First-principles data

We ran DFT (PBEsol) on CGe$_{2}$Pb$_{3}$ in I$\bar{4}$m2 and found that its density of electronic states g(E) within roughly 0.2 eV on either side of the Fermi level is 0.339 states/eV per atom. When ilmenite-type O$_{3}$SnZn is calculated with DFT (r2SCAN), the average volume per atom is 11 Å^3/atom. We ran TPSS on Pb$_{3}$Si in R3m and found that its average volume per atom is 37 Å^3/atom. We ran PET-MAD-S 1.6 (machine-learned potential) on hcp Li (remark: without LO-TO splitting) and found that its highest-frequency Γ mode without LO–TO splitting is 301 cm-1. When O$_{2}$Si in Fddd (biaxial ε$_{∥}$ = +1%, (001) plane) is calculated with BLYP, the calculated E$_{g}$ (direct) is 5.455 eV. As measured, unstrained O2Si (P42/mnm) has an optical gap of 8.75 eV (single crystal, 290 K, optical absorption threshold). When WMoN2 in P-3m1 (+1% uniaxial strain along [0001], other dimensions held) is calculated with rSCAN, the density of electronic states g(E) within roughly 0.2 eV on either side of the Fermi level is 0.432 states/eV per atom and the average Fermi velocity is 7.494 10⁵ m/s. We ran vdW-DF-C09 on chalcopyrite CuInTe$_{2}$ and found that its average volume per atom is 31 Å^3/atom. In the lab, it shows a volume of 29.33 Å³/atom (diffraction). We ran DFT (PBE) on PdHfO3 in R-3 (+1% uniaxial strain along [0001]) and found that its average volume per atom is 13 Å^3/atom. When AgAu$_{6}$RbS$_{4}$ in Cm (under uniaxial strain of +2% in the [010] direction) is calculated with DFT (PBE), the average volume per atom is 28 Å^3/atom. We ran DFT (PBE) on Mo$_{2}$Ni$_{9}$Ti in R3m (under uniaxial strain of +0.5% in the [0001] direction) and found that its density of electronic states g(E) within roughly 0.4 eV on either side of the Fermi level is 0.860 states/eV per atom. We ran DFT (r2SCAN) on HfZrN in Cmmm (-1% uniaxial strain along [010]) and found that its longest N–neighbour distance in the first coordination sphere is 2.256 Å and its mean ε$_{trans}$ is 0.223 %. When Mo in Im$\bar{3}$m (biaxial ε$_{∥}$ = -0.75%, (001) plane) is calculated with EAM (force field), the strain energy is 2.768 meV per atom and the mean in-plane stress (negative in compression) is -3.801 GPa.